Computed values

compound, symmetry, case, measured, method, result
trigonal Nb₂LiRbSe₄, "P3̄m1, #164", -, -, HSE06 hybrid DFT, "complexity factor of the electrons in HSE06 10.6; electron mass in HSE06, in the lightest direction 0.61 mₑ; electron mass in HSE06, in the heaviest direction 1.78 mₑ; least vertical distance from the electrons' band to the next, near its edge, in HSE06 0.03 eV; assured complexity factor of the electrons in HSE06 9.3; assured density-of-states mass of the electrons in HSE06 3.23 mₑ"
trigonal AlGaF₆, "P312, #149", -, -, PBE0, calculated least direct gap 9.40 eV; density 4.18 g/cm³; energy above competing phases 53 meV/atom
monoclinic Ga2S3, Cc, "temperature: 300, bands: hse06, carriers: electrons, doping: 19", -, perturbation theory (r2SCAN), "electronic permittivity, as AMSET was given it 5.5"
hexagonal Ag₃Ba₆KTe₁₄, "P6₃/mcm, #193", -, -, r2SCAN+rVV10, shear modulus 20 GPa; Young's modulus 51 GPa
monoclinic Ga₂TlKTe₃ (001), "C2/m, #12", -, -, r2SCAN+rVV10, surface energy 0.3 J/m2
Hg3CdBr8, R-3m, -, -, r2SCAN+rVV10, density 6.27 g/cm³; energy above competing phases 18 meV/atom; cohesive energy 1.93 eV/atom
rhombohedral Bi₂Mg, "R3m, #160", no spin, -, r2SCAN+rVV10, volume 31 Å³/atom
CuBS2, Cc, -, "CuBS2 (I-42d): band gap = 3.61 eV (powder, UV-Vis diffuse reflectance)", HSE06 hybrid DFT, calculated band gap 1.3 eV
hexagonal Be₁₂Co₃NbLa₂, "P6/mmm, #191", -, -, r2SCAN meta-GGA, formation energy -0.1 eV/atom
monoclinic Y₄GeSi₃O₁₄, "Pm, #6", -, -, r2SCAN meta-GGA, density 4.26 g/cm³; energy above competing phases 18 meV/atom; cohesive energy 6.69 eV/atom
monoclinic FeSbO₂F₂, "C2/c, #15", -, -, r2SCAN+U, density 5.17 g/cm³; energy above competing phases -3 meV/atom
tetragonal ZnGeN₂, "P4̄m2, #115", -, -, a fit to the RPA's screening (on r2SCAN's bands), inverse range of the screening 1.43 Å⁻¹